| Formula | Symmetry | Case | measured | Theory | Mean atomic volume [A^3/atom] |
|---|---|---|---|---|---|
| C2N2Se | Cmce | at 4 GPa | C2N2Se (Pbca) at ambient pressure: volume 20.38 Å³/atom (diffraction) | DFT-LDA | 15.5 |
| ordered Zr0.5Ti0.5O2 | #109 | at 6 GPa | - | PET-OMAD-S+D3(BJ) (machine-learned potential) | 11.0 |
| MgAu2CoC | P4/mmm | - | - | MS2 | 14.3 |
| Hf4MgC2As | #187 | under uniaxial strain of +1.6% in the [0001] direction | - | r2SCAN meta-GGA | 17.2 |
| silicon phosphide | #12 | - | SiP (Cmc21): volume 20.64 Å³/atom (293 K, diffraction) | r2SCAN+D3(BJ) | 20.4 |
| Ga5N2Sb3 | #8 | - | - | r2SCAN meta-GGA | 20.6 |
| Pd3Au2Ga2 | #12 | - | - | DFT (PBEsol) | 15.6 |
| PtNi3S6 | #148 | R-3-ordered, unlike-pair fraction 50% | - | DFT (PBEsol) | 15.0 |